Mn2PdPt (P4/mmm)
functional: GGA-PBE
formation enthalpy: -0.38 eV per atom

CaBr2 (P21/c)
functional: r2SCAN+rVV10
formation enthalpy: -2.29 eV per atom
experimental value: CaBr2 (Pnnm): formation enthalpy -682.8 kJ/mol

KPbSb (No. 186)
functional: HSE
formation enthalpy: -0.36 eV per atom

VOF₂ (No. 46)
functional: r2SCAN+U+rVV10
formation enthalpy: -2.83 eV per atom

Ir₂MnAl (No. 123)
functional: r²SCAN
formation enthalpy: -0.74 eV per atom

NaBa₇Nd₄Zn₂₄ (No. 8)
functional: r²SCAN
formation enthalpy: -0.27 eV per atom

WReO₄ (No. 13)
functional: r²SCAN
formation enthalpy: -1.84 eV per atom

CoFeTeO₆ (No. 102)
functional: r2SCAN+U
formation enthalpy: -1.33 eV per atom

RbInTe₃ (No. 14)
functional: r2SCAN+rVV10
formation enthalpy: -0.65 eV per atom

rhombohedral YOF (No. 166)
functional: r²SCAN
formation enthalpy: -4.21 eV per atom
experimental value: formation enthalpy -1235 kJ/mol (powder, 298 K, oxide melt drop solution calorimetry)

MnPdGa (No. 194)
functional: r²SCAN
formation enthalpy: -0.51 eV per atom

Cs₂HgCdF₆ (No. 225)
functional: PBE0
formation enthalpy: -2.33 eV per atom

Al₂Se₃ (No. 36)
functional: HSEsol
formation enthalpy: -0.97 eV per atom
experimental value: Al2Se3 (phase not stated): formation enthalpy -135 kcal/mol (298 K)

Hg₄AlBr₄ (No. 2)
functional: r2SCAN+D4
formation enthalpy: -0.68 eV per atom

AgF₂ (No. 92)
functional: HSE
formation enthalpy: -1.15 eV per atom
experimental value: AgF2 (Pbca): formation enthalpy -360 kJ/mol, or -1.244 eV/atom (298 K)

tetragonal TlReO₄
functional: r²SCAN
formation enthalpy: -1.66 eV per atom

Li₁₂Si₂B₃ (No. 191)
functional: GGA-PBE
formation enthalpy: -0.11 eV per atom

TmCuW₂O₈ (No. 2)
functional: r²SCAN
formation enthalpy: -2.48 eV per atom

KFeTeO₆ (No. 149)
functional: r2SCAN+rVV10
formation enthalpy: -1.38 eV per atom

CaMn₃Ru₃P₄ (No. 187)
functional: r²SCAN
formation enthalpy: -0.75 eV per atom

LiCr(BF₄)F₂ (No. 2)
functional: r2SCAN+U
formation enthalpy: -2.94 eV per atom

Cs₂WBr₆ (No. 139)
functional: r2SCAN+rVV10
formation enthalpy: -1.31 eV per atom
experimental value: Cs2WBr6 (Fm-3m): formation enthalpy -1132 kJ/mol (single crystal, 298 K)

CeMgRu₂B₈ (No. 38)
functional: r²SCAN
formation enthalpy: -0.43 eV per atom

KNa₂Cu₃Te₃ (No. 194)
functional: r2SCAN+rVV10
formation enthalpy: -0.61 eV per atom

CeFe4Sb12 (Im-3)
functional: r²SCAN
formation enthalpy: -0.12 eV per atom

Rb₂CuVS₄ (No. 70)
functional: r2SCAN+rVV10
formation enthalpy: -1.21 eV per atom

Na₂AgI₄ (No. 12)
functional: r²SCAN
formation enthalpy: -0.91 eV per atom

Hf₅CuSb₂ (No. 140)
functional: r²SCAN
formation enthalpy: -0.45 eV per atom

Ca₃SnS₄ (No. 31)
functional: r²SCAN
formation enthalpy: -1.94 eV per atom

YbAgSb (No. 62)
functional: GGA-PBE
formation enthalpy: -0.65 eV per atom

ThCoSb (F-43m)
functional: GGA-PBE
formation enthalpy: -0.70 eV per atom

Fe₂GeO₅ (No. 2)
functional: r2SCAN+U
formation enthalpy: -1.71 eV per atom